Simulation summary

At the r2SCAN-L level, orthorhombic RuScTa (Pmmm) shows a formation energy of -0.33 eV/atom.
According to optPBE-vdW, tetragonal Ca3Y (P4/mmm) has a formation energy of 0.08 eV/atom.
According to r2SCAN, triclinic Bi2Ge2Te5 (P1) (ordered P1 structure with 56% unlike-atom pairs) has a formation energy of -0.11 eV/atom. Experiment gives Bi2Ge2Te5 (P-3m1) a formation enthalpy of -210 kJ/mol (powder, 298 K, EMF of concentration cells).
At the r2SCAN level, tetragonal Co3Pt (I4/mmm) (remark: doubtful: it includes the strain energy of another functional's geometry) shows a formation energy of -0.08 eV/atom.